First-principles data

crystal & symmetry & case & theory & average volume per atom [A^3/atom] & observed \\
\hline
Ba2TaSnO6 & P4/mmm & -1.5% uniaxial strain along [110] & r2SCAN+SOC & 14.4 & - \\
ScTaIr2 & No. 6 & - & GGA-PBEsol & 16.1 & - \\
Ba2TlIO6 & No. 148 & - & GGA-PBEsol & 16.8 & - \\
KNaMg2As2 & P4mm & - & LDA & 23.6 & - \\
T′-La2CuO4 & I4/mmm & +1% biaxial strain in the (110) plane & r2SCAN+D4 & 14.5 & unstrained La2CuO4 (Cmce): volume = 13.63 Å³/atom (diffraction) \\
ordered BaFeRhSb0.5As1.5 & No. 5 & - & MS-B86bl & 21.5 & - \\
Ca2SeH2 & No. 139 & - & HSE & 16.9 & - \\
Sr2LaTaO6 & C2/m & - & optB88-vdW & 15.4 & - \\
As3PSe6 & No. 6 & - & HSE06+D3(BJ) & 21.8 & - \\
ordered Ta1.5Nb1.5S2 & No. 38 & - & vdW-DF2 & 19.8 & - \\
InVSe2 & No. 187 & - & HSE & 21.3 & - \\
Li2IrIn & No. 216 & - & r²SCAN & 15.4 & Li2IrIn (Fm-3m): volume = 17.01 Å³/atom (diffraction) \\
4H-silicon carbide & - & - & GGA-PBEsol & 10.3 & SiC (51-layer polytype, R3m): volume = 10.34 Å³/atom (diffraction) \\
MgCd2ZnS4 & Pm & - & MACE-MPA-0 (machine-learned potential) & 23.8 & - \\
ordered GdCoSi2.5Ge0.5 & No. 38 & - & GGA-PBEsol & 15.6 & - \\
Zr2AgAl & No. 123 & - & r²SCAN & 19.4 & - \\
Ba2YZrO6 & C2/m & +1.2% biaxial strain in the (001) plane & MACE-MPA-0 (machine-learned potential) & 16.6 & - \\
VMo2CrO6 & No. 146 & at 8 GPa & LDA & 9.2 & - \\
InAl2N3 & No. 164 & uniaxial [11-20] strain of -0.8% & GGA-PBEsol & 9.7 & - \\
Fr2Na3Cl5 & No. 12 & - & PET-MAD-S 1.6 (machine-learned potential) & 31.2 & - \\
InGeGaTe3 & No. 107 & ε_biax = +1% in the (100) plane & GGA-PBEsol & 27.1 & - \\
SrMgPdSi2 & No. 119 & - & LDA & 18.8 & - \\
BaLaZn4 & No. 191 & - & GGA-PBEsol & 24.2 & - \\
CsRhS2 & No. 166 & - & r²SCAN & 22.5 & - \\
Pt2SnPb & No. 187 & - & MACE-MPA-0 (machine-learned potential) & 21.9 & - \\
Pd2InCu3 & No. 123 & - & r2SCAN+SOC & 14.2 & - \\
CaMgPd6 & P4/mmm & - & GGA-PBEsol & 15.8 & - \\
ordered KLiTe0.75Se0.25 & No. 6 & - & r²SCAN & 27.8 & - \\
ordered GeSe0.25Te0.75 & No. 65 & - & r²SCAN & 25.5 & - \\
ZrAuZn & No. 38 & - & GGA-PBEsol & 17.2 & - \\
TiTaNbIr & No. 216 & ε_biax = -1% in the (001) plane & GGA-PBEsol & 15.6 & - \\
Te2Se & No. 186 & - & r2SCAN+D3(BJ) & 30.4 & - \\